DFT results

Compound & Symmetry & Case & Theory & Remark & Result & experiment \\
\hline
TlIrS2 & P63/mmc & - & DFT-LDA & - & density of states within about 0.2 eV of the Fermi level 0.260 states/eV per atom; shear modulus (Hill average) 25.78 GPa; Young's modulus (Hill average) 70.03 GPa; elastic constant C11 147.9 GPa; elastic constant C12 81.18 GPa; elastic constant C13 66.14 GPa & - \\
trigonal MoSnS₂Te₂ & P3̄m1, trigonal & - & DFT-LDA & doubtful & density of states within about 0.2 eV of the Fermi level 0.580 states/eV per atom & - \\
orthorhombic BaAgAlGa₂ & Imm2, orthorhombic & - & rMS-RPBEl & - & density of states within about 0.2 eV of the Fermi level 0.400 states/eV per atom & - \\
CsCl-type VRu & - & - & rSCAN & - & density of states within about 0.2 eV of the Fermi level 1.579 states/eV per atom; mean Fermi velocity 3.085 10⁵ m/s & - \\
trigonal TiPt₂SSe₅ & P3m1, trigonal & biaxial ε_∥ = +3%, (0001) plane & HSE06+D3(BJ) & - & density of states within about 0.2 eV of the Fermi level 0.106 states/eV per atom & - \\
YLuAu6 & Pmm2 & -0.75% uniaxial strain along [001] & DFT (PBEsol) & - & density of states within about 0.2 eV of the Fermi level 0.328 states/eV per atom; energy relative to the unstrained cell 0.360 meV/atom; uniaxial stress, positive in tension -0.896 GPa & - \\
tetragonal FeCo₄Ga₃ & P4/mmm, tetragonal & - & DFT-LDA & - & density of states within about 0.2 eV of the Fermi level 0.622 states/eV per atom; spin polarisation near the Fermi level -1.70 %; largest spin moment on one atom 2.695 μB & - \\
orthorhombic RhInCu₂ & Pmm2, orthorhombic & keeping the RhAgCu₂ lattice & optB88-vdW & - & density of states within about 0.2 eV of the Fermi level 0.482 states/eV per atom & - \\
hexagonal Ta₂Ir₃Co₃ & P6̄m2, hexagonal & - & r2SCAN meta-GGA & - & density of states within about 0.2 eV of the Fermi level 0.683 states/eV per atom & - \\
tetragonal Ru₃IrNiAl₅ & P4mm, tetragonal & - & DFT (PBEsol) & - & density of states within about 0.2 eV of the Fermi level 0.512 states/eV per atom; shear modulus (Hill average) 115.8 GPa; Young's modulus (Hill average) 294.4 GPa; elastic constant C11 338.0 GPa; elastic constant C12 157.2 GPa; elastic constant C13 144.1 GPa & - \\
L12 Fe₃Pt & - & ε_biax = +1% in the (111) plane, all other strains zero & DFT (PBEsol) & - & density of states within about 0.2 eV of the Fermi level 1.110 states/eV per atom; mean Fermi velocity 3.141 10⁵ m/s; spin polarisation near the Fermi level -54.11 %; largest spin moment on one atom 2.733 μB; energy relative to the unstrained cell 2.723 meV/atom; mean in-plane stress, positive in tension 4.265 GPa & unstrained Fe3Pt (Pm-3m): ordered moment = 2.7 μB (for Fe) \\
orthorhombic MoPt₂ & Immm, orthorhombic & at 8 GPa & r2SCAN meta-GGA & - & density of states within about 0.2 eV of the Fermi level 0.570 states/eV per atom; mean Fermi velocity 5.731 10⁵ m/s & - \\
hexagonal Zr₆PtSe₂ & P6̄2m, hexagonal & - & optPBE-vdW & - & density of states within about 0.2 eV of the Fermi level 0.537 states/eV per atom & - \\
tetragonal Np & P4/nmm, tetragonal & - & WC & - & density of states within about 0.2 eV of the Fermi level 2.124 states/eV per atom & - \\
orthorhombic MgSn₄N₅ & Immm, orthorhombic & - & DFT (PBEsol) & - & density of states within about 0.2 eV of the Fermi level 0.175 states/eV per atom; shear modulus (Hill average) 66.24 GPa; Young's modulus (Hill average) 171.9 GPa; Poisson's ratio (Hill average) 0.298; longitudinal speed of sound in a polycrystal 5.660 km/s; transverse speed of sound in a polycrystal 3.037 km/s & - \\
Fe4Co2PtNi3 & Amm2 & - & DFT (PBEsol) & - & density of states within about 0.2 eV of the Fermi level 0.800 states/eV per atom; spin polarisation near the Fermi level -40.39 %; largest spin moment on one atom 2.715 μB & - \\
hexagonal PtAu₅ & P6̄2m, hexagonal & -3% strain along [11̄00], no Poisson relaxation & DFT (PBEsol) & - & density of states within about 0.2 eV of the Fermi level 0.322 states/eV per atom; uniaxial stress, positive in tension -9.727 GPa & - \\
tetragonal NaFeP & P4/nmm, tetragonal & at 1.5 GPa & BLYP & - & density of states within about 0.2 eV of the Fermi level 0.385 states/eV per atom & - \\
hexagonal TiB₂ & P6/mmm, hexagonal & keeping the CrB₂ lattice & DFT (PBEsol) & - & density of states within about 0.2 eV of the Fermi level 0.089 states/eV per atom; shear modulus (Hill average) 367.7 GPa; Young's modulus (Hill average) 854.2 GPa; elastic constant C11 915.8 GPa; elastic constant C12 125.5 GPa; elastic constant C13 244.1 GPa & unstrained TiB2 (C32 hexagonal, P6/mmm): Young's modulus = 540 GPa; unstrained TiB2 (P6/mmm): shear modulus = 255 GPa (polycrystal, 293 K, evaluated trend of published measurements), C11 = 654.5 GPa (single crystal, 300 K, rectangular parallelepiped resonance), C12 = 48 GPa (single crystal, dynamic resonance); unstrained TiB2 (hexagonal, P6/mmm): C13 = 101 GPa \\
hexagonal ZrFeSb & P6₃mc, hexagonal & - & DFT (PBEsol) & - & density of states within about 0.2 eV of the Fermi level 0.715 states/eV per atom; spin polarisation near the Fermi level -85.09 %; largest spin moment on one atom 1.025 μB; magnetocrystalline anisotropy (positive for an easy axis) -0.058 meV/atom; magnetocrystalline anisotropy per volume (positive for an easy axis) -0.523 MJ/m³; orbital moment of the most magnetic element 0.039 μB & - \\
D0a MoNi₃ & - & - & r2SCAN meta-GGA & - & density of states within about 0.2 eV of the Fermi level 0.747 states/eV per atom & - \\
monoclinic TaNbN & Cm, monoclinic & biaxial ε_∥ = +1.5%, (001) plane & DFT (PBEsol) & - & density of states within about 0.2 eV of the Fermi level 0.370 states/eV per atom; mean in-plane stress, positive in tension 6.823 GPa & - \\
ZrMnGaC & P-6m2 & - & DFT (PBEsol) & - & density of states within about 0.2 eV of the Fermi level 0.612 states/eV per atom; spin polarisation near the Fermi level -23.08 %; largest spin moment on one atom 1.405 μB; magnetocrystalline anisotropy (positive for an easy axis) -0.065 meV/atom; magnetocrystalline anisotropy per volume (positive for an easy axis) -0.770 MJ/m³; orbital moment of the most magnetic element 0.003 μB & - \\
MoCr3Al2C2 & P3m1 & +1% biaxial strain in the (10-10) plane, other dimensions held & r²SCAN+SOC & - & density of states within about 0.2 eV of the Fermi level 0.708 states/eV per atom & - \\